Simulation summary

w-indium nitride by GGA-PBEsol => mean atomic volume 15.5 Å³/atom [measured: volume 15.39 Å³/atom (diffraction)]
Al$_{2}$GaP$_{3}$ (space group No. 156) by GFN1-xTB (tight binding) => mean atomic volume 21.8 Å³/atom
Ga$_{3}$AlAs$_{2}$Sb$_{2}$ (space group No. 1), P1 order with 42% unlike pairs by GGA-PBE => mean atomic volume 26.8 Å³/atom
GeSi2O6 (space group C222), +2% uniaxial strain along [010] by GGA-PBEsol => mean atomic volume 14.7 Å³/atom
Hf2ZrSnO8 (space group P1), +2.4% uniaxial strain along [001] by GGA-PBEsol => mean atomic volume 11.7 Å³/atom
PbAgLa$_{2}$Sb$_{4}$ (space group No. 115) by PET-OMAD-S (machine-learned potential) => mean atomic volume 27.2 Å³/atom
ScGe$_{2}$SbTe$_{5}$ (space group No. 156) by rev-vdW-DF2 => mean atomic volume 29.2 Å³/atom
SnGeSi$_{3}$ (space group No. 160) by MACE-MPA-0 (machine-learned potential) => mean atomic volume 23.8 Å³/atom
Ge$_{7}$Sn (space group No. 156), +2% biaxial strain in the (0001) plane by GFN1-xTB (tight binding) => mean atomic volume 25.8 Å³/atom
In$_{4}$TeSe$_{2}$S (space group No. 156), -2.4% uniaxial strain along [1-100] by PBE+D3(BJ) => mean atomic volume 29.5 Å³/atom
ScLa$_{3}$N (space group No. 221) by MACE-MPA-0 (machine-learned potential) => mean atomic volume 27.6 Å³/atom
VMoN$_{2}$ (space group No. 123) by GGA-PBE => mean atomic volume 9.6 Å³/atom
Ru$_{2}$LaKO$_{6}$ (space group No. 38) by GGA-PBE => mean atomic volume 12.5 Å³/atom
Cd$_{4}$SSe$_{2}$Te (space group No. 25), -1% uniaxial strain along [010] by Stillinger-Weber (force field) => mean atomic volume 28.3 Å³/atom
NiCaCl$_{5}$ (space group No. 15) by PET-OMat-S (machine-learned potential) => mean atomic volume 23.9 Å³/atom
NiAs-type vanadium monosulfide by r²SCAN => mean atomic volume 13.3 Å³/atom [measured: volume 14.21 Å³/atom (diffraction)]